Calculations on BaNiGe₂ [Cmcm, No. 63] with r2SCAN+rVV10 yield a V/N of 21.4 Å³ per atom.

Calculations on Gd₃AsO₇ [C222₁, No. 20] with PBEsol yield a V/N of 12.8 Å³ per atom.

Calculations on Fr₂NiF₆ [Fm3̄m, No. 225] with PBEsol yield a formation energy of -2.20 eV/atom.

With optB86b-vdW, we obtain for VReSe4 [Cm] (at 4 GPa) a density of electronic states g(E) within roughly 0.2 eV on either side of the Fermi level of 0.388 states/eV per atom.

With LAK, we obtain for ordered Sc₀.₄In₀.₂Al₀.₄N [R3m, No. 160] (at 1.5 GPa) a theoretical smallest valence-to-conduction band gap at the same k-point of 2.291 eV.

With SOGGA, we obtain for As2S2Se [R-3m] (+1.5% biaxial strain in the (0001) plane, other dimensions held) a conduction-band effective mass of 0.16 m_0.

Calculations on CoNi₂Ag₃Pt₆ [Pm, No. 6] with r2SCAN yield a magnetization M of 0.47 μ_B/atom.

Calculations on Cr₅Ge₃C [P6₃/mcm, No. 193] (-2.4% uniaxial strain along [0001]) with PBEsol yield a mean transverse strain ε_trans of 0.620 %.

Calculations on YPd₂Al₃ [P6/mmm, No. 191] with PBEsol+D3(BJ)-ATM yield an elastic tensor component C33 of 279.1 GPa, an elastic tensor component C44 of 78.01 GPa, a ν (Hill average) of 0.258, a polycrystalline longitudinal elastic wave velocity v_l of 6.098 km s⁻¹, a speed of sound (shear waves, polycrystal) of 3.483 km s⁻¹ and a θ_D from elastic constants of 450.6 K.

With SevenNet-0 (machine-learned potential), we obtain for BaMgAu [P6̄2m, No. 189] (+1.5% uniaxial strain along [11-20]) a strain energy per atom of 0.242 meV/atom and a uniaxial tensile stress (negative in compression) of 0.158 GPa.

Calculations on Cu3Au-type Ni₃Sn with r2SCAN yield a V/N of 12.6 Å³ per atom. In the lab, it shows a volume of 13.03 Å³/atom (diffraction).

With r2SCAN, we obtain for Hf₂ZrGeO₈ [Cmmm, No. 65] an a-axis length of 6.680 Å, a unit-cell parameter b of 6.686 Å, a c lattice constant of 6.303 Å, a theoretical density of 7.655 g/cm³ and a mean nearest-neighbour (NN) spacing of 1.984 Å.

Calculations on TiGeSi₂O₈ [Pm, No. 6] with MACE-MPA-0 (machine-learned potential) yield an isotropic shear modulus μ (Hill approximation) of 155.4 GPa, a VRH Young's modulus of 381.5 GPa, a ν (Hill average) of 0.227, a polycrystalline longitudinal elastic wave velocity v_l of 9.741 km s⁻¹, a speed of sound (shear waves, polycrystal) of 5.786 km s⁻¹ and a θ_D from elastic constants of 914.2 K.

With CHGNet 0.3.0 (machine-learned potential), we obtain for AlIn₂Sb₃ [Imm2, No. 44] (+2% uniaxial strain along [100]) (remark: doubtful: it relaxed to a cell whose proportions differ from the given one's by over 8%) a V/N of 28.6 Å³ per atom.

Calculations on Cd3SSe2 [P3m1] with TM yield a conduction-band effective mass of 0.10 m_0.

With r2SCAN, we obtain for CsCoS₂ [R3m, No. 160] a V/N of 20.8 Å³ per atom.

With r2SCAN, we obtain for TiWNbC₃ [P3m1, No. 156] a density of electronic states g(E) within roughly 0.2 eV on either side of the Fermi level of 0.361 states/eV per atom.

Calculations on Hf₂ZrNbS₈ [P3m1, No. 156] (-1.6% uniaxial strain along [1-100]) with vdW-DF2 yield a density of electronic states g(E) within roughly 0.4 eV on either side of the Fermi level of 0.233 states/eV per atom.

With PET-OMat-S (machine-learned potential), we obtain for SnPSe [Immm, No. 71] a lowest optical phonon frequency at Γ (imaginary shown as negative) of -54.77 cm^-1.

Calculations on Ta3Co5 [Cmmm] (-3.6% uniaxial strain along [010]) with LAK yield a density of electronic states g(E) within roughly 0.2 eV on either side of the Fermi level of 0.782 states/eV per atom.

With CHGNet 0.3.0 (machine-learned potential), we obtain for Cd₃S₂Te [P3̄m1, No. 164] a V/N of 23.7 Å³ per atom.

Calculations on Y2AgCd [P4/mmm] (+3.6% biaxial strain in the (001) plane) with LDA yield a density of electronic states g(E) within roughly 0.2 eV on either side of the Fermi level of 0.978 states/eV per atom and an average Fermi velocity of 3.003 10⁵ m/s.

With rev-vdW-DF2, we obtain for VSn2PtS8 [P2/m] (-3.6% uniaxial strain along [100]) a density of electronic states g(E) within roughly 0.4 eV on either side of the Fermi level of 0.313 states/eV per atom, a spin polarization near the Fermi level of 57.37 %, a maximum atom-resolved spin moment of 1.077 μB, a strain energy per atom of 9.605 meV/atom and a uniaxial tensile stress (negative in compression) of -4.143 GPa.

Calculations on Mn2CoPt2Fe3 [Amm2] with PET-OMat-S (machine-learned potential) yield a V/N of 13.3 Å³ per atom.

With SevenNet-l3i5 (machine-learned potential), we obtain for Sc5GeS4 [I4/m] (remark: without LO-TO splitting) a maximum zone-center phonon frequency (no LO-TO splitting) of 276 cm^-1.

Calculations on Bi₂Ge₃O₉ [P6₃/m, No. 176] (+0.5% biaxial strain in the (0001) plane) with PBEsol yield a V/N of 14.9 Å³ per atom. In experiments on unstrained Bi2Ge3O9 (P63/m), the volume is 14.86 Å³/atom (diffraction).

Calculations on VNbO4 [P-421m] with LAK (remark: doubtful: it includes the strain energy of another functional's geometry) yield a formation energy of -2.85 eV/atom.

Calculations on PbMgS₂ [P3m1, No. 156] with PET-MAD-S 1.6 (machine-learned potential) (remark: without LO-TO splitting) yield a maximum zone-center phonon frequency (no LO-TO splitting) of 328 cm^-1.

Calculations on AgAlTe2 [Amm2] with HSEsol yield a theoretical band gap of 0.00 eV. In experiments on AgAlTe2 (chalcopyrite, I-42d), the band gap is 2.2 eV.

With PBEsol, we obtain for Ba₆Zn₂AgIn₃ [Immm, No. 71] a density of electronic states g(E) within roughly 0.4 eV on either side of the Fermi level of 0.763 states/eV per atom.

Calculations on Ba₅Ga₅Sn [P6̄m2, No. 187] with PBEsol yield a V/N of 29.7 Å³ per atom.

With LDA, we obtain for SnCu₂Zn₃O₆ [P31m, No. 157] a theoretical band gap of 0.00 eV.